## rock-salt strontium monoselenide
DFT-HSE06 results
theoretical energy gap: 3.50 eV
measured: band gap 3.81 eV (NaCl type, single crystal, 2 K, indirect, X conduction band to Gamma valence band)

## beta-disodium disulfide, +3% biaxial strain parallel to (11-20)
HSE06@PBE results
theoretical energy gap: 2.17 eV

## Sc2AlGa3Sb6 (Cm), P = 1.5 GPa
DFT-HSE06 results
theoretical energy gap: 0.00 eV

## ordered Sb2S1.5Se1.5 (P21/m), +0.5% biaxial strain parallel to (001)
r2SCAN+D3(BJ) results
theoretical energy gap: 1.00 eV
measured: Sb2S1.5Se1.5 (alloy, Pnma): band gap 1.33 eV (nanostructure, optical absorption)

## InSbS4 (Cmmm)
PBE+D3(BJ) results
theoretical energy gap: 0.00 eV

## LaYSc2O6 (Fm-3m)
rSCAN results
theoretical energy gap: 2.98 eV

## InGaS2, sheet, on the lattice of InGaSe2
DFT-PBE results
theoretical energy gap: 1.30 eV

## Si3GeSn2 (Imm2)
DFT-HSE06 results
theoretical energy gap: 0.74 eV

## NaNbSe2 (P63/mmc)
DFT-PBEsol results
theoretical energy gap: 0.48 eV

## cubic perovskite yttrium monoaluminate (Pm-3m)
GW (G0W0@PBE) results
theoretical energy gap: 4.51 eV

## AuZn2 (I4/mmm)
DFT-PBEsol results
theoretical energy gap: 0.00 eV

## GaAlBP3 (C2221), applied [010]–[001] shear of +4.5%
PW91 results
theoretical energy gap: 1.13 eV